| Compound | Symmetry | System | Functional | B_0 [GPa] | measured |
|---|---|---|---|---|---|
| HfZrN2 | P4/mmm | - | MACE-MPA-0 (machine-learned potential) | 267 | - |
| CrB-type scandium monosilicide | - | - | DFT (PBEsol) | 108 | - |
| cubic dimagnesium germanide | - | - | DFT (PBE) | 50 | bulk modulus = 54.6 GPa (Voigt average from measured stiffnesses) |
| scheelite-type barium tungsten oxide | - | - | PET-OMAD-S (machine-learned potential) | 60 | bulk modulus = 57 GPa (scheelite, powder x-ray diffraction under pressure) |
| ScAlGaN3 | P3m1 | - | PET-OMAD-S (machine-learned potential) | 225 | - |
| InB3N4 | #215 | - | PET-OMAD-S (machine-learned potential) | 270 | - |
| KAg3Br4 | #221 | - | DFT (PBE) | 29 | - |
| Y4SeS3 | Pm-3m | - | PET-OMAD-S (machine-learned potential) | 93 | - |
| Pt (platinum) | #225 | - | MACE-MPA-0 (machine-learned potential) | 250 | bulk modulus = 278.3 GPa (fcc) |
| Ba4S3O | #221 | - | DFT (PBEsol) | 50 | - |
| chalcopyrite CuGaS2 | I-42d | - | PET-OMAD-S (machine-learned potential) | 83 | bulk modulus = 97 GPa (chalcopyrite) |
| c-elemental silicon | - | at 8 GPa | PET-OMAD-S (machine-learned potential) | 121 | Si (cubic diamond, Fd-3m) at ambient pressure: bulk modulus = 98 GPa (298 K) |